hybrid DFT (HSE06) predicts that La6IrO12 in R-3 (+0.8% uniaxial strain along [0001]) has a total magnetic moment per atom of 0.16 Bohr magnetons per atom.
WC gives TaFe2Al in Fm-3m (on the lattice of VFe2Al) a total magnetic moment per atom of 0.00 Bohr magnetons per atom.
hybrid DFT (HSE06) predicts that TiCu2 in Fd-3m has a total magnetic moment per atom of 0.80 Bohr magnetons per atom.
In experiments on unstrained Ni3Al (L12, Pm-3m), the saturation moment per atom is 0.0575 μB. optB86b-vdW+SOC predicts that L12 Ni3Al (-0.8% biaxial strain in the (001) plane) has a total magnetic moment per atom of 0.16 Bohr magnetons per atom.
Measurements on unstrained Fe2CoSi (inverse Heusler Xa (Hg2CuTi type), F-43m) find a saturation moment per atom of 1.248 μB. SCAN+rVV10 predicts that inverse Heusler Fe2CoSi in F-43m (+1.5% biaxial strain in the (001) plane, other dimensions held) has a total magnetic moment per atom of 1.26 Bohr magnetons per atom.
As measured, unstrained Co0.25Pt0.75 (Pm-3m) has a saturation moment per atom of 0.7 μB. hybrid DFT (HSE06) predicts that CoPt3 in Pm-3m (+1.2% shear strain between [110] and [001]) has a total magnetic moment per atom of 0.81 Bohr magnetons per atom.
hybrid DFT (HSE06) gives BaMnSO in P2_1/m a total magnetic moment per atom of 0.00 Bohr magnetons per atom.
rVV10 gives V3CrSe8 in P-3m1 (remark: doubtful: two programs disagree under rVV10) a total magnetic moment per atom of 0.01 Bohr magnetons per atom.